Simulation summary

LDA gives IrP2 (P21/c) an atomic volume of 15 Å^3/atom.

MACE-MPA-0 (machine-learned potential) predicts that ordered AlP0.875As0.125 (Pmm2, #25) has an atomic volume of 21 Å^3/atom.

rev-vdW-DF2 gives Ge2BiSb3Te8 (Pm, #6) (biaxial ε∥ = -1.6%, (001) plane) an atomic volume of 31 Å^3/atom.

PBE gives VNbCN (P3m1, #156) (biaxial ε∥ = +3%, (11-20) plane) an atomic volume of 10 Å^3/atom.

PBE gives BaSb2 (P21/m, #11) (uniaxial [010] strain of +3%) an atomic volume of 37 Å^3/atom.

PBE gives Y8CoIn3 (P63mc, #186) an atomic volume of 27 Å^3/atom.

PBEsol gives In2GaTe2Se (Immm, #71) (uniaxial [010] strain of +3%) an atomic volume of 27 Å^3/atom.

PBE gives SrHfMoO6 (F-43m, #216) an atomic volume of 14 Å^3/atom.

vdW-DF-C09 predicts that nisbite (NiSb2) has an atomic volume of 21 Å^3/atom. When NiSb2 (Pnnm) is measured, the volume is 19.00 Å³/atom (diffraction).

WC gives ordered LiZn0.25Cd0.75As (P-43m, #215) an atomic volume of 19 Å^3/atom.

CHGNet 0.3.0 (machine-learned potential) predicts that Na2NbOsO6 (R-3, #148) has an atomic volume of 12 Å^3/atom.

rigid-ion Morse (force field) predicts that ordered BaZr0.5Ti0.5O3 (P4mm, #99) has an atomic volume of 14 Å^3/atom.

MACE-MPA-0 (machine-learned potential) gives LaYO3 (P3m1, #156) (biaxial ε∥ = +1.5%, (10-10) plane) an atomic volume of 15 Å^3/atom.

PBE+D3(BJ) gives LaOI (P4/nmm, #129) an atomic volume of 26 Å^3/atom. Measurements on it find a volume of 26.12 Å³/atom (diffraction).

PBEsol predicts that ordered Ba0.5Sr0.5Hf0.5Zr0.5O3 (P42/mmc, #131) has an atomic volume of 14 Å^3/atom.

PET-OMat-S (machine-learned potential) predicts that Zr2HfO6 (I4/mmm, #139) (pressurized to 4.5 GPa) has an atomic volume of 11 Å^3/atom.